{"compound": "MgZn2-type KPb₂", "method": "r2SCAN", "plasma frequency [eV]": 4.33, "rms Fermi velocity [×10⁵ m/s]": 8.13, "resistivity times mean free path [×10⁻¹⁶ Ω m²]": 21.9, "lowest plasma frequency [eV]": 4.06, "highest plasma frequency [eV]": 4.46, "resistivity times mean free path along best axis [×10⁻¹⁶ Ω m²]": 21.7}
{"compound": "AgAu₆Zn₂", "space_group": "P6̄2m", "method": "r2SCAN", "interband ε2 (3 eV)": 7.2, "interband ε2 (5 eV)": 4.2}
{"compound": "LaNiPdGa", "space_group": "R3m", "method": "r2SCAN", "energy of formation [eV/atom]": -0.66}
{"compound": "Sr₂FeF₆", "space_group": "P2₁/c", "method": "r2SCAN+U", "gap slope with pressure [meV/GPa]": -3.4, "computed gap slope with log volume [eV]": 0.13, "computed least direct gap slope with log volume [eV]": 0.14, "log moment slope with log volume": -0.02, "hydrostatic bulk modulus [GPa]": 39.1}
{"compound": "Ti₂Co₂In", "space_group": "Immm", "method": "r2SCAN", "quadrupole coupling size (Co) [MHz]": 20.0, "highest NQR line (Co) [MHz]": 4.13, "field gradient Vzz (In) [×10²¹ V/m²]": 18.1, "field gradient's asymmetry (In)": 0.40, "quadrupole coupling size (In) [MHz]": 337, "highest NQR line (In) [MHz]": 55.5}
{"compound": "Al₂V₂O₇", "space_group": "C2/c", "method": "r2SCAN+U", "volume [Å³/atom]": 11.4}
{"compound": "RbEr(SO₄)₂", "space_group": "P3̄", "method": "r2SCAN shifted to the HSE06 gap", "refractive index at 589 nm (across c)": 1.56, "refractive index at 589 nm (along c)": 1.57}
{"compound": "PuSi", "space_group": "Pnma", "method": "r2SCAN", "volume [Å³/atom]": 22.4, "experiment": "volume = 21.85 Å³/atom (diffraction)"}